DFT results

[HSE06] α-cristobalite SiO2 [P41212], -0.5% biaxial strain in the (001) plane: calculated direct band gap = 7.446 eV [experiment: unstrained SiO2 (P42/mnm): optical gap 8.75 eV (single crystal, 290 K, optical absorption threshold)]
[rVV10] XeCl2 [I4/mmm]: enthalpy of formation = -0.1 eV atom⁻¹
[HSE06] Hg₂GePbBi₄ [I4̄]: enthalpy of formation = 0.2 eV atom⁻¹
[vdW-DF3-opt1] TeAsI [P3m1]: atomic volume = 31 Å³ per atom
[PBEsol] LiPdGa2 [Fm-3m]: conduction-electron mean free path at room temperature = 11.64 nm
[LC-ωPBE] Sr2CoZnO2Se2 [P3m1], -1.5% uniaxial strain along [11-20], other dimensions held (remark: not the ground state): maximum atom-resolved spin moment = 2.567 μ_B
[Stillinger-Weber (force field)] Hg₂SSe [P3m1] (remark: without LO-TO splitting): highest Γ-point phonon frequency = 339 1/cm
[PBEsol] BaAuSn3 [I4mm]: ρλ along the c-axis = 81.74 10⁻¹⁶ Ω m²
[PET-MAD-S 1.6 (machine-learned potential)] silicon carbide (SiC) [Imm2], at a pressure of 10 GPa: lowest optical phonon frequency at Γ (imaginary shown as negative) = 282.7 1/cm, average lattice thermal conductivity at room temperature = 317.4 W m⁻¹ K⁻¹, κl,avg (300 K, no isotope scattering) = 352.3 W m⁻¹ K⁻¹ [experiment: SiC (phase not stated) at ambient pressure: thermal conductivity 4.9 W/(cm K) (approximate)]
[OFR2] Pt₂SiGe [Pmc2₁]: enthalpy of formation = -0.6 eV atom⁻¹
[rVV10] W₂S₃Te [P3m1], [112̄0] axis strained uniaxially by +1%: strain energy per atom = 1.154 meV per atom, uniaxial stress (tension positive) = 1.794 GPa
[HSE06] Ba3In2Zn [P4/mmm] (remark: without LO-TO splitting): highest Γ-point phonon frequency = 93 1/cm